Sr2Ru2NiIrAs4 [C222], -1.2% biaxial strain in the (010) plane by r2SCAN → volume 19.5 Å³/atom
tetragonal BaAgGaSn2 [I4mm] by HISS → volume 26.4 Å³/atom
tetragonal Al3BP4 [P-4m2] by LDA → volume 17.7 Å³/atom
orthorhombic CaLaRu4P4 [Cmmm] by r2SCAN → volume 17.3 Å³/atom
trigonal SrLaAu2Sb2 [P-3m1] by revTPSS → volume 27.0 Å³/atom
rhombohedral Ni3AgAu2In6 [R-3], under biaxial strain of +3% in the (0001) plane by HSE06 → volume 20.7 Å³/atom
cubic Ba2ScTiO6 [Fm-3m] by LDA → volume 13.0 Å³/atom
hexagonal ZrPtGa [P6_3/mmc] by HSE06 → volume 17.1 Å³/atom
tetragonal rutile SnO2 by HSE06 → volume 12.1 Å³/atom; vs expt.: volume 11.92 Å³/atom (diffraction)
tetragonal ordered Sr0.5Ca1.5Ga [P4mm] by HSE06 → volume 32.4 Å³/atom
tetragonal CaCu2SiSe4 [I-42m] by HSEsol → volume 22.6 Å³/atom
wurtzite MgTe [P63mc], -3% uniaxial strain along [11-20] by BLYP → volume 35.8 Å³/atom; vs expt.: unstrained MgTe (P63mc): volume 32.42 Å³/atom (diffraction)
ScC2 [P6/mmm] by MS0 → volume 8.5 Å³/atom
Ti3WAl2 [P-3m1] by MS-PBEl → volume 16.0 Å³/atom
cubic Ba2ZrTiSe6 [Fm-3m] by PBEsol → volume 26.4 Å³/atom
monoclinic PbSn2ZnS4 [Cm], under biaxial strain of -1.5% in the (100) plane by PBEsol → volume 23.7 Å³/atom
monoclinic NaGaSe2S [Cm] by HSE06 → volume 24.1 Å³/atom
trigonal Hf3S2Se2Te2 [P3m1], under biaxial strain of -0.75% in the (0001) plane by rVV10 → volume 26.2 Å³/atom
Nb2GeC MAX phase [P63/mmc] by optB88-vdW → volume 14.7 Å³/atom
tetragonal Ba2SrSc [P4mm] by PET-MAD-S 1.6 (machine-learned potential) → volume 48.4 Å³/atom
NbPtSi [P4/nmm] by rMS-RPBEl → volume 15.4 Å³/atom; vs expt.: NbPtSi (Pnma): volume 15.00 Å³/atom (diffraction)
tetragonal PbMg4SeTe4 [I4/mmm], under 6 GPa pressure by vdW-DF-cx → volume 24.2 Å³/atom
tetragonal Ag2ZnPbTe4 [I-42m], under 3 GPa pressure by HISS → volume 30.7 Å³/atom
hexagonal ZrNbGaC [P-6m2] by r²SCAN-L → volume 15.6 Å³/atom